Simulation summary

According to r²SCAN, NaSrSb [F-43m] has an average volume per atom of 37.1 Å³ per atom.

At the HSE level, Ge2TcO6 [Pbcn] shows a calculated bandgap of 3.01 eV.

According to r²SCAN, ScCo2Sn [Fm-3m] has a largest atom-resolved magnetic moment of 1.31 Bohr magnetons, a magnetization of 0.00 T, an absolute value of the spin polarization at EF of 0.00 % and an energy of the lowest non-ferromagnetic order relative to the ferromagnetic state of -57.5 meV per magnetic atom. When it is measured, the ordered moment is 0.55 μB (for Co, magnetization at 5 K) and the saturation moment per atom is 0.255 μB (at 4.2 or 5 K).

According to r2SCAN+rVV10, a (110) slab of In2GeTe [I-42d] has a surface energy γ of 0.56 J/m2.

According to r²SCAN, Li2CuF6 [P4_2/mnm] has a calculated density of 3.47 g/cm3, an energy relative to the most stable decomposition products of 26 meV atom⁻¹ and a cohesive energy of 3.52 eV/atom.

According to r²SCAN, the (111) surface of Mo2TcB2 [P4/mbm] has a surface energy γ of 3.00 J/m2.

At the r²SCAN level, WRu3 [P6_3/mmc] shows a calculated density of 14.40 g/cm3, an energy relative to the most stable decomposition products of -3 meV atom⁻¹, a cohesive energy of 6.77 eV/atom and an electronic DOS g(EF) of 1.00 per eV per atom.

At the r²SCAN level, Y2FeNi2 [Cmce] shows an E(lowest non-altermagnetic order) − E(lowest altermagnetic order) of -254.2 meV per magnetic atom.

According to r²SCAN, Cu6Sn [R-3] has a calculated density of 9.19 g/cm3, an energy relative to the most stable decomposition products of 40 meV atom⁻¹, a cohesive energy of 3.76 eV/atom and an electronic DOS g(EF) of 0.23 per eV per atom.

At the r²SCAN level, Zr4MnSi [P4/mcc] shows a net magnetic moment μ of 0.00 μB per atom.

According to r²SCAN, ThFe [Cmcm] has a net magnetic moment μ of 0.00 μB per atom.

At the r²SCAN level, KAuO2 [P21/c] shows a calculated density of 6.92 g/cm3, an energy relative to the most stable decomposition products of 94 meV atom⁻¹ and a cohesive energy of 3.31 eV/atom. Measurements on KAuO2 (Pmmm) find a density of 7.06 g/cm³ (X-ray powder diffraction).